Computed values

a (010)-oriented monoclinic HfZrO4 surface (space group #7) (film 5.0 angstroms in thickness) was studied in SCAN, where its ionization potential (IP) equals 7.58 eV.

Within DFT-PBE, a (001)-oriented monoclinic Ru2GeSi surface (space group #4) (film 14.5 angstroms in thickness) is found to have a γ_surf of 2.11 J m⁻².

Within DFT-PBE, a (100)-oriented orthorhombic ZrO2 surface (space group #29) (film 5.3 angstroms in thickness) is found to have an ionization potential (IP) of 7.27 eV.

Within DFT-PBEsol, the (100) surface of ZrNiSi2 (space group Pmn21) (7.7 Å film) is found to have a γ_surf of 1.59 J m⁻².

Within DFT (r2SCAN), tetragonal HfZr3Si4Se2S2 (space group #107) is found to have an E_f of -1.25 eV/atom.

Within DFT-PBE, rock-salt HfN (space group Fm-3m) is found to have a lattice parameter a of 4.547 Å. Measurements on it find a = 4.527 Å (powder X-ray diffraction).

Within PET-OMat-S (machine-learned potential), a neutral Sn vacancy defect (Vac_Sn) (site 2 of 2) in tetragonal EuSn3 (space group #123) (32-atom host supercell, Eu-rich regime) is found to have a formation energy E_f of -0.06 eV.

In substituting for Sc (In_Sc) in hexagonal Sc2AgGeN4 (space group #187) (on 1 of 8 sublattice sites) was studied in DFT-PBEsol, where its substitution energy E_sub equals 4.12 eV.

The (110) surface of zinc-blende GaAs (space group F-43m) (6.0 Å film) was studied in PW91 (remark: doubtful: it includes the strain energy of another functional's geometry), where its γ_surf equals 0.63 J m⁻². Measurements on the (110) surface of GaAs (F-43m) find a surface energy of 0.76 J/m² ((110) face, fracture surface energy).

a (10-10)-oriented trigonal Al5GaN6 surface (space group #157) (film 4.7 angstroms in thickness) was studied in DFT-PBEsol, where its conduction band minimum below the vacuum level equals 3.51 eV.

Within DFT-PBEsol, a (11-20)-oriented trigonal GeSi2 surface (space group #156) (3.9 Å film with H-terminated surfaces) is found to have an ionization potential (IP) of 5.00 eV.

Within vdW-DF, a two-dimensional crystal of monoclinic W2S3Se (space group #6) (2 ML) (remark: doubtful) is found to have a conduction band minimum below the vacuum level of 4.84 eV.